Calculated properties

Compound  Space group  observed  Theory  Remark  Result
BaSnW$_2$O$_8$  P2$_1$  -  r2SCAN+rVV10  -  V/N 16 Å^3/atom
NaBaMgGaSe$_4$  I$\bar{4}$  -  TASK  -  theoretical E$_g$ 3.8 eV
Na$_3$CaFe$_2$(PO$_4$)$_3$  P$\bar{1}$  -  r2SCAN+U  -  V/N 12 Å^3/atom
beta-As2Te3  R-3m  highest zone-centre phonon 198.3 cm⁻¹ (powder, 295 K, Raman scattering)  HSE06+D3  without LO-TO splitting  top zone-centre optical mode 226 cm⁻¹